Simulation summary

PBE gives GeSi3C (#12) a calculated VBM–CBM gap of 0.00 eV. MACE-MPA-0+D3(BJ) (machine-learned potential) gives Sb2Se3 (#62) (under uniaxial strain of +3% in the [010] direction) an energy relative to the unstrained structure of 2.921 meV per atom and an axial stress under uniaxial loading (tensile positive) of 1.135 GPa. PBEsol gives BaSi6N8 (#44) (+1.8% shear, axes [001] and [010]) a conduction-band effective mass of 1.06 m_e. PBEsol gives 4H-SiC (biaxially strained by -1.5% in the (10-10) plane) a mh* (harmonic average over directions) of 0.592 m_e and a mean biaxial stress (tension positive) of -8.625 GPa. Experimentally, unstrained SiC (4H, P63mc) has a hole mass of 1 m_e (300 K). GFN1-xTB (tight binding) predicts that TiO2 (#62) (+3% biaxial (001) strain at constant perpendicular cell length) (remark: doubtful: it relaxed to a cell whose proportions differ from the given one's by over 8%) has a conduction-band effective mass of 2.44 m_e. When unstrained TiO2 (anatase, I41/amd) is measured, the electron mass is 1 m_e (approximate). PBEsol gives InGaAl2O6 (#8) a lattice parameter a of 12.34 Å, a unit-cell parameter b of 3.074 Å, a lattice constant c of 5.858 Å, a density ρ of 5.129 g/cc, an average nearest-neighbor distance ⟨dNN⟩ of 1.851 Å and a conventional unit-cell parameter β of 103.0 deg. PET-OMat-S (machine-learned potential) gives Nb3AlN4 (P-6m2) a stiffness matrix element C11 of 538.5 GPa, a stiffness matrix element C12 of 168.2 GPa, a stiffness matrix element C13 of 119.0 GPa, a stiffness matrix element C33 of 755.2 GPa and a stiffness matrix element C44 of -660.2 GPa. HSE03 gives HfSiC2 (#8) (remark: doubtful: the k-points may have missed a band edge, or a crossing of bands) a calculated VBM–CBM gap of 1.28 eV. PBE+D3(BJ) predicts that Mo2S3Se (#6) has a density ρ of 5.713 g/cc, an average nearest-neighbor distance ⟨dNN⟩ of 2.420 Å, a lattice parameter a of 5.510 Å, a unit-cell parameter b of 3.184 Å, a lattice constant c of 6.350 Å and a conventional unit-cell parameter β of 106.7 deg. PBE predicts that PbGe3 (#187) has a formation energy from the elements of 0.18 eV atom⁻¹. TPSS predicts that anatase-type SnO2 has a calculated VBM–CBM gap of 1.82 eV. In the lab, SnO2 (phase not stated) shows a band gap of 3.6 eV (macroscopic bulk). LDA gives LuSe (#186) a formation energy from the elements of -1.16 eV atom⁻¹. GFN1-xTB (tight binding) gives zinc-blende GaN (#216) (biaxially strained by -1.2% in the (110) plane) a frequency of the lowest Γ-point optical mode (negative values denote imaginary frequencies) of 413.8 1/cm. PBE gives Sm2Co3Zn9 (#63) a cell volume per atom of 16.1 Å³/atom. PBE predicts that AlTaSe4 (P2/m) (on the lattice of GaTaSe4) has a DOS within ~0.2 eV of EF of 0.223 states/eV per atom. WC predicts that D022 VAl3 (#139) (biaxially strained by +1.2% in the (001) plane) has a DOS within ~0.2 eV of EF of 0.256 states/eV per atom and a mean Fermi speed of 1.947 10⁵ m/s. LDA predicts that ZrSiO4 (#4) (constrained to the ZrTiO4 lattice) has a conduction-band effective mass of 1.11 m_e. r2SCAN predicts that NaCl-type AlP has a formation energy from the elements of -0.38 eV atom⁻¹. Experimentally, AlP (F-43m) has a formation enthalpy of -166.5 kJ/mol (single crystal, 298 K). MACE-MPA-0 (machine-learned potential) predicts that TaN (#194) (remark: without LO-TO splitting) has a highest Γ-point phonon frequency of 622 1/cm. HSEsol gives stephanite (Ag5SbS4) a calculated VBM–CBM gap of 1.32 eV. As measured, it has a band gap of 1.62 eV (stephanite, powder, diffuse reflectance spectroscopy). RPBE predicts that cubic Hf3N4 has a mh* (harmonic average over directions) of 0.506 m_e. PET-MAD-S 1.6 (machine-learned potential) gives Cs2SiF6 (#225) (under uniaxial strain of +2% in the [111] direction) an energy relative to the unstrained structure of 0.491 meV per atom and an axial stress under uniaxial loading (tensile positive) of 0.439 GPa. PBE+D3(BJ) predicts that SnSSe (#8) (biaxially strained by +2% in the (001) plane) has a conduction-band effective mass of 0.34 m_e. HSE06@PBE gives In3AlN4 (Cm) a calculated VBM–CBM gap of 1.35 eV. PBEsol predicts that TaSi2 (#225) has a formation energy from the elements of 0.40 eV atom⁻¹. When TaSi2 (P6222) is measured, the formation enthalpy is -27.9 kcal/mol (298 K). HSE06@PBE predicts that HgZn3S4 (#156) has a calculated VBM–CBM gap of 1.75 eV. r2SCAN+D3(BJ) gives Ba3SrH6N2Se12 (P-6) a cell volume per atom of 23.4 Å³/atom. HSE06 gives LuAlTa2Se8 (#8) a calculated minimum direct energy gap of 1.103 eV. LDA predicts that Pt5Ni3 (#35) (biaxially strained by +1% in the (100) plane) has a DOS within ~0.2 eV of EF of 1.832 states/eV per atom, a spin polarisation of the electronic states near the Fermi level of -42.91 % and a highest spin magnetic moment among all atomic sites of 0.745 μ_B. PET-MAD-S 1.6 (machine-learned potential) gives Zr3TiN4 (#123) (+1.5% biaxial (001) strain at constant perpendicular cell length) a frequency of the lowest Γ-point optical mode (negative values denote imaginary frequencies) of 119.8 1/cm. PBEsol predicts that Cd4SSe3 (#156) has a cell volume per atom of 27.1 Å³/atom. PBE predicts that a sheet of MoWS4 (biaxial strain ε∥ = +6%) (remark: without LO-TO splitting) has a highest Γ-point phonon frequency of 411 1/cm.